First-principles data

## YAm4N5 (I4/m, tetragonal)
r²SCAN results
volume per atom: 15.4 Å^3/atom

## NiRhB (F-43m, cubic)
r²SCAN results
volume per atom: 10.6 Å^3/atom

## Nb4Co2C (Fd-3m)
r²SCAN results
volume per atom: 14.2 Å^3/atom

## SrCa (Pmmn, orthorhombic)
r²SCAN results
volume per atom: 49.5 Å^3/atom

## CuGe13Si17P (Pm, monoclinic)
r²SCAN results
volume per atom: 20.9 Å^3/atom

## LaNiIr (Imma, orthorhombic)
r²SCAN results
volume per atom: 17.6 Å^3/atom

## HoCu4Au (F-43m, cubic)
r²SCAN results
volume per atom: 14.5 Å^3/atom

## C14H10FN3O (P-1, triclinic)
r2SCAN+rVV10 results
volume per atom: 9.5 Å^3/atom

## EuBi2S4 (Pnma)
r²SCAN results
volume per atom: 24.8 Å^3/atom

## Sc4Ir7Ge6 (Im-3m)
r²SCAN results
volume per atom: 15.9 Å^3/atom

## La5PtSb2 (Pbam, orthorhombic)
r2SCAN+rVV10 results
volume per atom: 31.6 Å^3/atom

## Sr2NdPaS6 (P2_1/c, monoclinic)
r2SCAN+rVV10 results
volume per atom: 26.7 Å^3/atom

## Fe2Ni3Pt3 (Pmmm)
r²SCAN results
volume per atom: 12.9 Å^3/atom

## CaMgAuAl (Cmc2_1, orthorhombic)
r²SCAN results
volume per atom: 21.8 Å^3/atom

## LaZnIn (P6_3/mmc, hexagonal)
r²SCAN results
volume per atom: 26.1 Å^3/atom

## Li2PtSb (F-43m, cubic)
r²SCAN results
volume per atom: 15.7 Å^3/atom

## Ba3As2P (P-62m, hexagonal)
r2SCAN+rVV10 results
volume per atom: 34.7 Å^3/atom

## K3Cr2P3S12 (P2_1/c, monoclinic)
r2SCAN+rVV10 results
volume per atom: 25.7 Å^3/atom
expt.: volume = 25.68 Å³/atom (diffraction)

## Y4Si2O7S3 (I4_1/amd, tetragonal)
r²SCAN results
volume per atom: 14.5 Å^3/atom
expt.: volume = 14.46 Å³/atom (100 K, diffraction)

## ZnSc6Se5 (C2/m, monoclinic)
r²SCAN results
volume per atom: 20.5 Å^3/atom

## Li2HfCl6 (P-31c, trigonal)
r2SCAN+rVV10 results
volume per atom: 22.2 Å^3/atom

## Pt2Te2Se (R-3m)
r2SCAN+rVV10 results
volume per atom: 22.8 Å^3/atom

## Ac3ScP2N6 (P-3m1)
r²SCAN results
volume per atom: 15.7 Å^3/atom

## Ba2SnSbS5 (Cmc2_1, orthorhombic)
r2SCAN+rVV10 results
volume per atom: 27.2 Å^3/atom